Calculated properties

When the mercury magnesium sulfide HgMgS₂ in P3m1, trigonal is calculated with GW (G0W0@PBE), the calculated VBM–CBM gap is 1.41 eV.
When the indium aluminum oxide InAlO₃ in C2/m, monoclinic is calculated with HSE06@PBE, the calculated VBM–CBM gap is 3.82 eV.
When the rubidium tin oxide Rb₂SnO₂ in P2₁2₁2₁, orthorhombic (-1% isotropic strain within the (001) plane) is calculated with rVV10, the calculated VBM–CBM gap is 2.09 eV.
We ran TPSS on CrSb2 in Pnnm (remark: not the ground state) and found that its calculated VBM–CBM gap is 0.00 eV. Measurements on it find a band gap of 0.1 eV (single crystal, activated resistivity).